{"formula": "bare α-Al2O3(0001)", "case": "ligand transfer O* + Hhfac → O-H* + hfac*, which hands hfac to a top Al atom (originally bonded to 3 O), 1.37 nm² cell", "xc": "HSE06-D3(BJ)//r2SCAN+rVV10", "remark": "not checked against measurements", "reaction energy (from the separated reactants to the product) [eV]": -2.00, "reaction energy (from the separated reactants to the product, in the surface's lowest form found) [eV]": -3.02}
{"formula": "amorphous SiO₂ film surface with an areal OH density of 4.1/nm²", "case": "reaction O-H* + Ru(PhEt)(Et-chd) → O-Ru(PhEt)(Et-chd·H)* (Ru(PhEt)(Et-chd) = (1-ethyl-1,4-cyclohexadiene)(ethylbenzene)ruthenium), 10 Pa gas pressure, 1.45 nm² cell", "xc": "transition-state theory on optB88-vdW//r2SCAN+rVV10", "remark": "r2SCAN+rVV10 missed its lab check on sticking probabilities; a higher saddle may lie on the way; a lower path may exist; an approximate top, which may be no true saddle; one patch of a glass that a learned potential made; the slab has a lower form", "log10 of the reverse rate constant in s⁻¹ (250 °C)": 8.2}
{"formula": "Mo(110) with adsorbed N(CH₃)₃", "xc": "optB88-vdW//rev-vdW-DF2", "remark": "the same calculation in rev-vdW-DF2 missed its lab check on binding energies", "harmonic free energy of adsorption at 10 Pa (200 °C) [eV]": 0.02, "harmonic free energy of adsorption at 10 Pa (300 °C) [eV]": 0.27, "harmonic free energy of adsorption at 10 Pa (400 °C) [eV]": 0.51}
{"formula": "a-InGaZnO₄ (low density, 4.75 g/cc)", "case": "O atom (bonded to 1 Ga and 2 Zn; 3.75 Å from the defect) at an O vacancy (charge +2; the missing O was bonded to 1 In, 1 Ga and 1 Zn; nearest metals In at 2.3 Å, Zn at 2.4 Å, Ga at 2.7 Å, Zn at 2.9 Å and Zn at 3.5 Å)", "xc": "r2SCAN meta-GGA", "remark": "such values missed their lab check; a learned potential made the glass; includes a lasting rearrangement of the glass", "quadrupole coupling C_Q of ¹⁷O [MHz]": 4.72, "field-gradient asymmetry η": 0.69}
{"formula": "a-HfO₂ surface prepared with 6.7 OH per nm² and then dosed to an uptake of 0.8 HF per nm²", "case": "removal of one surface atom as H2O(g), 1.20 nm^2 surface supercell", "xc": "rev-vdW-DF2//r2SCAN+rVV10", "remark": "not checked against measurements; a rebuilt layer, which a real surface needn't reach; an upper bound; one patch of a glass that a learned potential made", "removal energy (at the easiest site found, with any ligands taken from the surface) [eV]": 0.81}
{"formula": "unimolecular decomposition of InF₂(NH₂)(g) to InF(NH₂)(g) and F(g)", "xc": "r2SCAN-D4//ωB97X-D3(BJ)", "remark": "not checked against measurements", "bond dissociation energy at 0 K [eV]": 4.52}
{"formula": "Sn in place of Al at the 180° domain wall on (11-20) in wurtzite AlN", "case": "the armchair inversion boundary, charge +1, one defect per 107 Å² of wall, wall moving held flat", "xc": "LDA on r2SCAN+rVV10 geometries", "remark": "not checked against measurements; uncorrected for its images' field, which can attract the wall", "barrier for the wall to step through the defect (easier direction) [eV]": 1.832, "barrier for the wall to step through the defect (harder direction) [eV]": 1.832, "highest overall climb for the wall to pass the defect (easier direction) [eV]": 2.062, "highest overall climb for the wall to pass the defect (harder direction) [eV]": 2.062}
{"formula": "RuHCl₃(a) → RuCl₃(a) + H(a) on the Ru(0001) facet", "xc": "RPBE//rev-vdW-DF2", "remark": "this method puts whole depositions too far uphill", "reaction energy (each species adsorbed separately) [eV]": 0.16}
{"formula": "W", "sg": "Im-3m", "case": "(210) face, vicinal to (110), no surface reconstruction", "xc": "LDA on rescaled PBEsol geometries", "remark": "not checked against measurements", "work function [eV]": 4.6, "experimental value": "work function = 4.38 eV ((210) face)"}
{"formula": "wurtzite GaN with B on 16.7% of the cation sites", "case": "(0001) film at +1% biaxial strain, one quasi-random Ga40B8N48 cell", "xc": "r2SCAN+rVV10", "mean Bader charge of Ga [e]": 1.66, "mean Bader charge of B [e]": 2.19, "mean Bader charge of N [e]": -1.74}
{"formula": "monoclinic (P21/c) Hf0.5Zr0.5O2 with Gd on 12.5% of the cation sites, Ge on 6.25% of the cation sites and compensating vacancies on 3.12% of the O sites", "case": "stress-free, one quasi-random Hf13Zr13Gd4Ge2O62 cell", "xc": "r2SCAN+rVV10", "remark": "not checked against measurements; the cell is held, and may deform if free", "mean optical permittivity": 4.56}
{"formula": "beta-Si3N4", "sg": "P63/m", "case": "B on Si's site next to O on N's site, charge 0, on the N site with 3 Si at 1.73 Å, atom: Si with 1 O at 1.65 Å and 3 N at 1.73 Å, 1.6 Å from the defect", "xc": "HSE06 ΔSCF on r2SCAN geometries", "remark": "such values missed their lab check; the frozen core may make Si's shifts 10 to 20% too large", "core-level Si 2p binding-energy shift (relative to the perfect crystal) [eV]": 0.30}